First-principles data

HSEsol run on monoclinic Sn4S5Se3 in Cm, 4 GPa finished: theoretical band gap = 0.90 eV; vs measured: SnS1.25Se0.75 (alloy, P-3m1) at ambient pressure: optical gap 1.71 eV (300 K, piezoreflectance)
HSE06@PBE run on 14H-SiC finished: theoretical band gap = 2.74 eV; vs measured: SiC (α, P63mc): band gap 2.9 eV (indirect, approximate)
r2SCAN meta-GGA run on monoclinic ZrSiC2 in Pm finished: theoretical band gap = 0.50 eV
WC run on rhombohedral CoAgCu4 in R-3m finished: theoretical band gap = 0.00 eV
vdW-DF-cx run on monoclinic TaNbW2 in P2/m, under uniaxial strain of -3% in the [100] direction finished: theoretical band gap = 0.00 eV
DFT (PBEsol) run on Li2TaNbO6 in C2, -2% uniaxial strain along [010] finished: theoretical band gap = 3.77 eV
DFT (PBE) run on Ag2CuIn in P3m1, +4.5% shear strain between [11-20] and [0001] finished: theoretical band gap = 0.00 eV
DFT-LDA run on orthorhombic CoB in Cmcm, under uniaxial strain of +2.4% in the [100] direction finished: theoretical band gap = 0.00 eV; vs measured: unstrained CoB (Pnma): band gap 0 eV (a metal, no gap)
LAK run on monoclinic NaLi2F3 in P2_1/m finished: theoretical band gap = 8.40 eV
DFT (PBEsol) run on Ba2ZrHfO6 in P4/mmm finished: theoretical band gap = 3.28 eV
HSE03 run on rhombohedral MgGeN2 in R3m finished: theoretical band gap = 1.41 eV; vs measured: MgGeN2 (Pna21): band gap 4.28 eV (film, optical transmittance)
DFT (PBEsol) run on MgAl in R-3m, +0.5% uniaxial strain along [1-100] finished: theoretical band gap = 0.00 eV; vs measured: unstrained MgAl (phase not stated): band gap 0 eV (metallic, no gap)
r2SCAN meta-GGA run on rhombohedral NaBiS2 in R-3m, under uniaxial strain of +2% in the [11-20] direction finished: theoretical band gap = 1.68 eV; vs measured: NaBiS2 (alloy, Fm-3m): band gap 1.4 eV (nanostructure, optical absorption)
DFT (PBEsol) run on monoclinic Hf2Zr5N7 in C2/m, (010) in-plane biaxial strain of -2.4% finished: theoretical band gap = 0.00 eV
rev-vdW-DF2 run on trigonal WMoS3Se in P3m1, (0001) in-plane biaxial strain of -1.6% finished: theoretical band gap = 0.84 eV
PBE+D3(BJ) run on hexagonal WS2 in P6_3/mmc, (0001) biaxial strain, ε∥ = +2%, ε⊥ = 0 finished: theoretical band gap = 0.88 eV; vs measured: unstrained WS2 (P63/mmc): band gap 1.4 eV (indirect, bulk)